Simulation summary

Al1 C2 Ta1 Ti2 (space group No. 194) by DFT (PBEsol) -> formation enthalpy -0.81 eV/atom
ordered Ba0.5Sr0.5Zr0.5Hf0.5O3 (space group No. 47) by DFT (PBE) (remark: doubtful) -> hole eff. mass (directional harmonic avg.) 1.184 m_e
theta-TaN by vdW-DF-cx -> cell volume per atom 10.7 Å³ per atom [expt.: volume 10.78 Å³/atom (diffraction)]
As2 Ba1 Ni2 (space group No. 12), -1% biaxial strain in the (001) plane by CHGNet 0.3.0 (machine-learned potential) -> cell volume per atom 20.3 Å³ per atom
As2 B3 P1 (space group No. 44), +2.4% biaxial strain in the (100) plane by rev-vdW-DF2 -> E_strain 16.42 meV per atom, mean in-plane stress (negative in compression) 7.957 GPa
NiAs-type NiBi by DFT (PBE) -> mass per unit volume 11.17 g cm⁻³, mean nearest-neighbour distance 2.689 Å, a-axis lattice constant 4.179 Å, lattice parameter c 5.260 Å, average distance from the Bi site to its 6 nearest neighbors 2.748 Å [expt.: a = 4.07, c = 5.33 Å (anti-NiAs type, 298 K)]
Ag1 Al1 S1 Se1 (space group No. 9), +1.5% biaxial strain in the (010) plane by PBEsol+D3(BJ) -> hole eff. mass (directional harmonic avg.) 0.499 m_e
Cd1 Co1 F6 Rb1 (space group No. 74) by PBE+U -> formation enthalpy -2.53 eV/atom
Se4 Sn1 Zr1, two-dimensional structure by DFT (LDA) -> formation enthalpy -0.72 eV/atom
Ag2 Au3 In3 Pd4 (space group No. 164), at 9 GPa by DFT (r2SCAN) -> a-axis lattice constant 4.514 Å, lattice parameter c 11.11 Å, mass per unit volume 13.36 g cm⁻³, mean nearest-neighbour distance 2.728 Å, min. Au–1NN distance 2.730 Å, distance from gold to the furthest atom in its first coordination sphere 3.205 Å
Cl1 Mn2 N1 (space group No. 156) by PET-OMat-S (machine-learned potential) -> bulk modulus B_0 117 GPa
Ge1 Li3 (space group No. 225) by PW91 (remark: doubtful) -> mean density of states in a window of roughly ±0.2 eV centred on E_F 0.332 states/eV per atom
N1 Ti1 (space group No. 225), on the lattice of ScN by DFT (PBEsol) -> elastic stiffness coefficient c44 138.2 GPa, VRH Poisson's ratio 0.156, v_L (polycrystal) 7.830 km/s, aggregate shear-wave velocity V_S 4.998 km/s, Debye temperature Θ_D from the average sound velocity 732.6 K [expt.: unstrained N1 Ti1 (Fm-3m): Poisson's ratio 0.23 (298 K), longitudinal speed of sound 9.4 km/s (Brillouin scattering), transverse speed of sound 5.72 km/s (Brillouin scattering), Debye temperature 650 K; unstrained N1 Ti1 (cubic, Fm-3m): C44 170 GPa]
Cd1 Mo1 O6 S1, two-dimensional structure by DFT (PBEsol) -> electron affinity (EA) 5.62 eV
ordered Cd0.5Zn0.5S (space group No. 115), -4.5% biaxial strain in the (001) plane by DFT (PBE) (remark: without LO-TO splitting) -> highest-frequency Γ mode without LO–TO splitting 312 cm⁻¹
BaSrHfNbO6 (space group F-43m) by DFT (PBE) -> a-axis lattice constant 8.256 Å, mass per unit volume 6.991 g cm⁻³, mean nearest-neighbour distance 2.220 Å
Al3 Pt2 (space group No. 164), at 4 GPa by DFT (PBE) -> a-axis lattice constant 4.205 Å, lattice parameter c 5.190 Å, mass per unit volume 9.844 g cm⁻³, mean nearest-neighbour distance 2.508 Å, min. Pt–1NN distance 2.490 Å, distance from platinum to the furthest atom in its first coordination sphere 2.980 Å [expt.: Al3 Pt2 (Ni2Al3 type, P-3m1) at ambient pressure: a = 4.207, c = 5.173 Å (powder XRD with LaB6 standard); Al3 Pt2 (phase not stated) at ambient pressure: density 9.862 g/cm³ (phase stable below 1794 K, X-ray)]
Bi2 In2 Pt1 (space group No. 15) by DFT (PBEsol) -> mean density of states in a window of roughly ±0.2 eV centred on E_F 0.447 states/eV per atom
In2 N1 Sb1 (space group No. 156) by DFT (PBE) -> cell volume per atom 24.9 Å³ per atom
orthorhombic SrH2 by DFT (PBEsol) -> cell volume per atom 14.3 Å³ per atom [expt.: volume 14.93 Å³/atom (293 K, diffraction)]
Be1 Hg1 Te3 Zn1 (space group No. 8) by DFT (r2SCAN) -> mass per unit volume 6.405 g cm⁻³, mean nearest-neighbour distance 2.552 Å, a-axis lattice constant 14.29 Å, b 4.290 Å, lattice parameter c 6.162 Å, cell angle beta (conventional cell) 115.5 deg
Dy3Mn2B3C3 (space group P63/m) by DFT (PBE) -> cell volume per atom 13.3 Å³ per atom
N5 Nb2 Ti2 V1 (space group No. 107) by SCAN (remark: doubtful: it includes the strain energy of another functional's geometry) -> formation enthalpy -1.39 eV/atom
GaAl3O6 (space group Cm), +2% uniaxial strain along [100] by DFT (PBE) -> cell volume per atom 10.1 Å³ per atom
Ba2 O6 Pb1 Ti1 (space group No. 87), on the lattice of Ba2ZrPbO6 by DFT (PBEsol) -> mean nearest-neighbour distance 2.204 Å, average distance from the Ti site to its 6 nearest neighbors 2.000 Å
cubic HfV2O7 (space group No. 205), +0.8% biaxial strain in the (111) plane by PET-OMat-S (machine-learned potential) -> E_strain 0.809 meV per atom, mean in-plane stress (negative in compression) 0.911 GPa
PdO2 (space group Fm-3m) by DFT (PBEsol) -> mean density of states in a window of roughly ±0.2 eV centred on E_F 0.587 states/eV per atom, average Fermi velocity 4.059 10⁵ m/s, energy difference ΔE vs. the rutile-type polymorph 199.5 meV per atom
P4 Tl1 Y3 Zn1 (space group No. 215), at 2 GPa by HSE06@PBE -> theoretical direct band gap 2.184 eV
In2Ga3AlAs6 (space group P1), -2.4% biaxial strain in the (001) plane by DFT (PBE) -> theoretical direct band gap 0.385 eV
Fe1 Mn1 Ni1 Pd1 (space group No. 47) by PET-OMat-S (machine-learned potential) -> lowest optical-branch frequency at the BZ center (negative for an imaginary mode) 135.5 cm⁻¹
WMoSe6, sheet by DFT (PBE) -> mean density of states in a window of roughly ±0.2 eV centred on E_F 0.416 states/eV per atom
Pb1 Sn1 Zn2 (space group No. 6), +2% biaxial strain in the (001) plane by optB86b-vdW -> cell volume per atom 22.9 Å³ per atom